DFT results

Crystal & Space group & System & Method & Volume per atom [Å3/atom] & lab value \\
\hline
rutile-type BeF$_2$ & - & - & r2SCAN & 7.6 & BeF2 (P6222): volume = 12.43 Å³/atom (diffraction) \\
PbTiBa$_2$O$_6$ & Amm2 & ε$_{biax}$ = +1.5% in the (001) plane & PBE & 15.4 & - \\
hexagonal LiZnSb & P63mc & - & PW91 & 20.6 & - \\
ZnHgSe$_2$ & P6$_3$mc & - & Stillinger-Weber (force field) & 25.3 & - \\
PdSi4 & Ccce & - & PET-OMAD-S (machine-learned potential) & 15.0 & - \\
tetragonal SrSnO3 & I4/mcm & +1.5% uniaxial strain along [001] & rigid-ion Morse (force field) & 13.5 & unstrained SrSnO3 (Pnma): volume = 13.07 Å³/atom (diffraction) \\
β-GaSe & P63/mmc & - & LDA & 23.8 & volume = 24.24 Å³/atom (diffraction) \\
Na$_2$HCl & R$\bar{3}$m & - & SevenNet-l3i5 (machine-learned potential) & 19.4 & - \\
TiZrSe$_4$ & I$\bar{4}$m2 & under uniaxial strain of +3% in the [100] direction & PBEsol & 23.9 & unstrained TiZrSe4 (P2/m): volume = 23.13 Å³/atom (diffraction) \\
SnNiCuIn & Pmn2$_1$ & - & LDA & 16.2 & - \\
Sc$_3$GaO$_6$ & R$\bar{3}$ & at 6 GPa & PBE & 11.5 & - \\
GeSiO$_4$ & P2$_1$/c & under uniaxial strain of +0.5% in the [010] direction & rigid-ion Morse (force field) & 8.9 & - \\
Nb$_3$CN$_2$ & P$\bar{6}$m2 & - & PET-OMat-S (machine-learned potential) & 11.3 & - \\
Hg$_2$STe & P$\bar{4}$m2 & under uniaxial strain of +1.5% in the [001] direction & r²SCAN+rVV10 & 30.3 & - \\
Ni$_3$PdGe$_4$ & Pm & at 3 GPa & PBE & 14.2 & - \\
CuAl & P4/mmm & ε$_{biax}$ = +0.75% in the (001) plane & MACE-MPA-0 (machine-learned potential) & 13.4 & unstrained CuAl (C2/m): volume = 14.03 Å³/atom (diffraction) \\
AlNiCo & F$\bar{4}$3m & - & PBEsol & 13.3 & - \\
SiGe & P-3m1 & -2.4% biaxial strain in the (0001) plane & Tersoff (force field) & 20.5 & - \\
ZrHf$_3$O$_8$ & P$\bar{4}$2m & under uniaxial strain of -2% in the [001] direction & r2SCAN & 11.0 & - \\
CsCl-type PdZr & - & - & SCAN & 18.4 & - \\
Ni$_3$Co$_2$Tb & Cmmm & ε$_{biax}$ = +1% in the (100) plane & PET-OMat-S (machine-learned potential) & 13.8 & - \\
beta-GaAlO$_3$ & - & - & PBEsol & 10.1 & - \\
TiSiO4 & C2 & - & PBE & 20.9 & - \\
CuPt-ordered GaInAs$_2$ & R3m & - & revPBE+D3(BJ) & 26.0 & - \\